| compound | space group | case | functional | remark | result | experiment |
|---|---|---|---|---|---|---|
| AgPd₁₅Sn₄ | P4/mmm | V_Pd (q = 0) (site 4 of 6), supercell size: 40 atoms, reference: pure elements | PET-OMat-S (machine-learned potential) | - | formation energy E_f 1.24 eV | - |
| VZn₈ | I4/mmm | - | vdW-DF2 | - | net magnetization 0.16 Bohr magnetons per atom | - |
| NdCuGa3 | I4mm | - | HSE06 hybrid DFT | - | average DOS within approximately ±0.2 eV of the Fermi level 0.228 states/eV per atom; spin polarization P close to the Fermi level -5.10 %; maximum local spin moment 3.049 μ_B | ordered moment = 2.33 μB (single crystal, for Nd, 0.3 K, single-crystal neutron diffraction) |
| RuSb₂Y | P4/nmm | - | SOGGA | - | computed band-gap energy 0.00 eV | - |
| low-pressure magnesium boron nitride | - | Ge_B, 25% Ge-doped | r²SCAN0 | - | net spin magnetic moment per cell 1 μ_B; maximum local spin moment 0.221 μ_B | - |
| Hf4AlP | I422 | (100) surface, 9.8 Å film | HISS | - | average DOS within approximately ±0.2 eV of the Fermi level 0.385 states/eV per atom | - |
| AlCoPdSc | F4̄3m | V_Co (q = 0), supercell size: 32 atoms, reference: pure elements | r2SCAN meta-GGA | - | formation energy E_f 0.60 eV | - |
| CuO₅RuSr | C2/c | Ru_Cu (q = 0), supercell size: 32 atoms, reference: pure elements | DFT (PBEsol) | - | formation energy E_f -1.05 eV | - |
| Au₃Cu(112̄0) slab | R3̄m | 4.3 Å thick film | SevenNet-0 (machine-learned potential) | - | γ_surf 1.04 J m-2 | - |
| Ge₂Si₂TaTi₃ | Pmm2 | V_Si (q = 0) (site 2 of 2), supercell size: 32 atoms, reference: pure elements | HSE06 hybrid DFT | doubtful: it includes the strain energy of another functional's geometry | formation energy E_f 2.42 eV | - |
| Ca6ZnAl | I4/mmm | (100) surface, 13.2 Å film | r2SCAN meta-GGA | - | vacuum work function 2.96 eV | - |
| H2Al2TeSeO10 | C2 | - | r2SCAN meta-GGA | - | average volume per atom 11.0 Å³ per atom | - |
| Ga₂Ge₃N₈Zn₃ | P4̄ | V_Ga (q = 0) (site 1 of 2), simulation box of 32 atoms | r2SCAN meta-GGA | - | mean outward relaxation of the nearest neighbours around the defect 0.193 Å; maximum displacement of a host atom from its unrelaxed position 0.198 Å | - |
| BaGa₃Ni(100) slab | I4mm | 11.0 Å thick film | HSE06 hybrid DFT | doubtful: it includes the strain energy of another functional's geometry | γ_surf 0.80 J m-2 | - |
| Ga₂In₂S₃Se | Cm | - | PBEsol+D3+SOC | - | me* 0.15 m_e | - |
| N₄TaW₃(112̄0) slab | P6̄m2 | 4.3 Å thick film | DFT (PBEsol) | - | average DOS within approximately ±0.2 eV of the Fermi level 0.648 states/eV per atom | - |
| NiPd₂Te₂ | Ibam | - | r2SCAN meta-GGA | - | computed band-gap energy 0.00 eV | - |
| CoNiO₆Y₂ | R3̄ | - | r2SCAN meta-GGA | - | maximum local spin moment 1.492 μ_B | - |
| FeMnS₂ | P4̄m2 | 2D sheet, 4 layers thick | r²SCAN+D3(BJ) | doubtful | vacuum work function 5.26 eV | - |
| sodium nitride | Pm3̄m | C_N, substituted fraction x = 1/8 | revTPSS | doubtful: it includes the strain energy of another functional's geometry | substitutional energy 2.81 eV | - |
| HfZr2Tl6Ga3 | Fmmm | - | rev-vdW-DF2 | doubtful: it includes the strain energy of another functional's geometry | ZrTl₂Ga–HfTl₂Ga mixing energy (I4/mmm endmembers as reference) -0.357 meV atom⁻¹ | - |
| SbAsTe3 | Pnma | sheet, 3 layers | TASK | - | E_vac − E_VBM 4.66 eV | - |
| CuPtSb(110) slab | F4̄3m | 10.7 Å thick film | HSE06 hybrid DFT | doubtful: it includes the strain energy of another functional's geometry | γ_surf 0.95 J m-2 | - |
| Cu7Al6 | R-3m | Co substituting for Cu (12-fold site), 1 in 28 | DFT (PBEsol) | - | average DOS within approximately ±0.4 eV of the Fermi level 0.319 states/eV per atom | - |